Computed values

Task: estimate the PBEsol result for CuAl in P4/mmm.
Answer: ρ_calc 5.766 g/cm3, mean nearest-neighbour distance 2.578 Å, mean nearest-neighbour (NN) distance of copper for a coordination number of 12 2.664 Å and mean nearest-neighbour (NN) distance of aluminum for a coordination number of 12 2.664 Å
Measurements on CuAl (body-centered orthorhombic) find a density of 5.13 g/cm³.

Q: What does PBEsol give for Pb2CdTe3 in P-3m1?
A: The ρ_calc is 8.073 g/cm3, the mean nearest-neighbour distance is 3.115 Å, the length of lattice vector a is 4.458 Å, the lattice constant c is 10.87 Å and the avg. NN distance at the Cd site (6 neighbors) is 3.035 Å.

Q: What does PBEsol give for TiRu2Ta in P4/mmm?
A: The ρ_calc is 12.06 g/cm3, the mean nearest-neighbour distance is 2.681 Å, the length of lattice vector a is 4.369 Å, the lattice constant c is 3.109 Å and the avg. NN distance at the Ta site (8 neighbors) is 2.681 Å.

Q: What does PBEsol give for NbIr in Pmma?
A: The ρ_calc is 15.13 g/cm3, the mean nearest-neighbour distance is 2.743 Å, the length of lattice vector a is 4.556 Å, the unit-cell edge length b is 2.819 Å, the lattice constant c is 4.874 Å and the avg. NN distance at the Nb site (12 neighbors) is 2.814 Å.
Experimentally, NbIr (L1_0, P4/mmm) has a density of 15.2 g/cm³.

Q: What does PBEsol give for BiLa2 in I4/mmm?
A: The ρ_calc is 8.246 g/cm3, the mean nearest-neighbour distance is 3.323 Å, the length of lattice vector a is 4.625 Å, the lattice constant c is 18.33 Å and the average distance from the La site to its first coordination shell is 3.605 Å.

Task: estimate the PBEsol result for B1 PbTe ((001) biaxial strain, ε = +1%).
Answer: ρ_calc 8.154 g/cm3, mean nearest-neighbour distance 3.219 Å, minimum first-shell distance around Te 3.219 Å, distance from tellurium to the furthest atom in its first coordination sphere 3.254 Å and εzz (z normal to the (001) plane) -0.075 %
Measurements on unstrained PbTe (Fm-3m) find a density of 8.16 g/cm³ (300 K).

Task: estimate the PBEsol result for NaAu2 in Fd-3m.
Answer: ρ_calc 11.66 g/cm3, mean nearest-neighbour distance 2.917 Å, length of lattice vector a 7.801 Å and avg. NN distance at the Au site (6 neighbors) 2.758 Å
In experiments on it, a = 7.81 Å (Cu2Mg type (C15)).

Q: What does PBEsol give for TiTa3C4 in Pm-3m?
A: The ρ_calc is 12.36 g/cm3, the mean nearest-neighbour distance is 2.206 Å, the length of lattice vector a is 4.411 Å, the mean nearest-neighbour (NN) distance of tantalum for a coordination number of 6 is 2.206 Å and the mean nearest-neighbour (NN) distance of titanium for a coordination number of 6 is 2.206 Å.

Task: estimate the PBEsol result for BaMg2Sb2 in P-3m1.
Answer: ρ_calc 4.507 g/cm3, mean nearest-neighbour distance 3.008 Å, length of lattice vector a 4.761 Å, lattice constant c 8.059 Å and avg. NN distance at the Ba site (6 neighbors) 3.479 Å
Experiment gives it a density of 4.47 g/cm³ (Al2CaSi2 type, X-ray density) and a = 4.77, c = 8.1 Å (Al2CaSi2 type, X-ray diffraction).

Task: estimate the PBEsol result for B2 RuZr ((001) biaxial strain, ε = +3%).
Answer: ρ_calc 9.091 g/cm3, mean nearest-neighbour distance 2.838 Å, minimum first-shell distance around Zr 2.838 Å, distance from zirconium to the furthest atom in its first coordination sphere 2.838 Å and εzz (z normal to the (001) plane) -1.917 %

Task: estimate the PBEsol result for fcc Cu.
Answer: ρ_calc 9.307 g/cm3, mean nearest-neighbour distance 2.522 Å, length of lattice vector a 3.566 Å and avg. NN distance at the Cu site (12 neighbors) 2.522 Å
In experiments on it, the density is 8.89 g/cm³ (rolled) and a = 3.61 Å (fcc, 298 K).

Task: estimate the PBEsol result for HfWCN in P3m1.
Answer: ρ_calc 14.64 g/cm3, mean nearest-neighbour distance 2.202 Å, length of lattice vector a 2.970 Å, lattice constant c 5.764 Å and avg. NN distance at the Hf site (6 neighbors) 2.311 Å

Task: estimate the PBEsol result for WN in P6_3/mmc.
Answer: ρ_calc 16.29 g/cm3, mean nearest-neighbour distance 2.177 Å, length of lattice vector a 2.878 Å, lattice constant c 5.624 Å and avg. NN distance at the W site (6 neighbors) 2.177 Å
Experiment gives WN (phase not stated) a density of 15940 kg/m³.

Task: estimate the PBEsol result for B2 LuMg in Pm-3m.
Answer: ρ_calc 6.644 g/cm3, mean nearest-neighbour distance 3.186 Å, length of lattice vector a 3.679 Å and avg. NN distance at the Mg site (8 neighbors) 3.186 Å
Measurements on it find a = 3.727 Å (diffraction).

Task: estimate the PBEsol result for Rh3Hf in Pm-3m ((001) biaxial strain, ε = -3.6%).
Answer: ρ_calc 14.19 g/cm3, mean nearest-neighbour distance 2.655 Å, minimum first-shell distance around Rh 2.655 Å, distance from rhodium to the furthest atom in its first coordination sphere 2.760 Å and εzz (z normal to the (001) plane) 3.898 %

Task: estimate the PBEsol result for MoP in I4_1md.
Answer: ρ_calc 7.429 g/cm3, mean nearest-neighbour distance 2.437 Å, length of lattice vector a 3.194 Å, lattice constant c 11.12 Å and avg. NN distance at the Mo site (6 neighbors) 2.443 Å
In the lab, MoP (P-6m2) shows a density of 7.34 g/cm³.

Task: estimate the PBEsol result for CsCl-type AgLi ((110) biaxial strain, ε = +2%).
Answer: ρ_calc 6.239 g/cm3, mean nearest-neighbour distance 2.673 Å, minimum first-shell distance around Li 2.673 Å, distance from lithium to the furthest atom in its first coordination sphere 2.743 Å and εzz (z normal to the (110) plane) -1.920 %
Experiment gives unstrained AgLi (CsCl type, Pm-3m) a density of 5.99 g/cm³.

Task: estimate the PBEsol result for Cu4IBr3 in P-43m.
Answer: ρ_calc 5.621 g/cm3, mean nearest-neighbour distance 2.449 Å, length of lattice vector a 5.682 Å, mean nearest-neighbour (NN) distance of bromine for a coordination number of 4 2.437 Å and mean nearest-neighbour (NN) distance of iodine for a coordination number of 4 2.533 Å

Q: What does PBEsol give for LuBS3 in R-3c?
A: The ρ_calc is 4.588 g/cm3, the mean nearest-neighbour distance is 1.984 Å, the length of lattice vector a is 6.065 Å, the lattice constant c is 19.22 Å and the average distance from the S site to its first coordination shell is 1.813 Å.

Q: What does r²SCAN give for BiLi6Sb in Pmmn (superlattice with 2/2 periodicity)?
A: The ρ_calc is 4.282 g/cm3, the mean nearest-neighbour distance is 2.835 Å, the unit-cell edge length b is 6.615 Å, the lattice constant c is 9.347 Å, the mean nearest-neighbour (NN) distance of antimony for a coordination number of 8 is 2.850 Å and the mean nearest-neighbour (NN) distance of bismuth for a coordination number of 8 is 2.875 Å.

Task: estimate the PBEsol result for RuCuNb2 in P4/mmm.
Answer: ρ_calc 9.611 g/cm3, mean nearest-neighbour distance 2.706 Å, length of lattice vector a 2.970 Å, lattice constant c 6.865 Å and avg. NN distance at the Nb site (14 neighbors) 2.889 Å

Q: What does PBEsol give for Ta2Nb in P-3m1?
A: The ρ_calc is 14.28 g/cm3, the mean nearest-neighbour distance is 2.822 Å, the length of lattice vector a is 4.638 Å, the lattice constant c is 2.838 Å and the avg. NN distance at the Ta site (8 neighbors) is 2.847 Å.

Task: estimate the PBEsol result for Cu3Pt in P-6m2.
Answer: ρ_calc 12.76 g/cm3, mean nearest-neighbour distance 2.537 Å, length of lattice vector a 2.632 Å, lattice constant c 8.369 Å and avg. NN distance at the Pt site (12 neighbors) 2.650 Å

Q: What does PBEsol give for zinc-blende GaP in F-43m ((001) biaxial strain, ε = -0.8%)?
A: The ρ_calc is 4.201 g/cm3, the mean nearest-neighbour distance is 2.347 Å, the minimum first-shell distance around Ga is 2.347 Å, the distance from gallium to the furthest atom in its first coordination sphere is 2.347 Å and the εzz (z normal to the (001) plane) is 0.687 %.
In the lab, unstrained GaP (zinc blende, F-43m) shows a density of 4.138 g/cm³.